DFT (PBEsol) gives La3NbO7 in Cmcm, No. 63 (under uniaxial strain of +2.4% in the [100] direction, other dimensions fixed) (remark: doubtful) a mean electron mass of 1.44 m_e.
PET-OMat-S (machine-learned potential) predicts that Hf7CN6 in R-3m, No. 166 (biaxial ε∥ = +1%, (0001) plane) has an energy relative to the unstrained cell of 3.140 meV/atom and a mean in-plane stress, positive in tension of 4.262 GPa.
Experimentally, HgS (F-43m) has a volume of 25.05 Å³/atom (diffraction). DFT (r2SCAN) gives wurtzite HgS a volume of 26.4 Å³/atom.
DFT (PBEsol) gives GeSiO4 in Cmmm, No. 65 (under uniaxial strain of +1.5% in the [100] direction, other dimensions fixed) a lowest optical phonon at the zone centre (negative if imaginary) of 188.4 cm⁻¹ and a mean electronic relative permittivity of 3.919.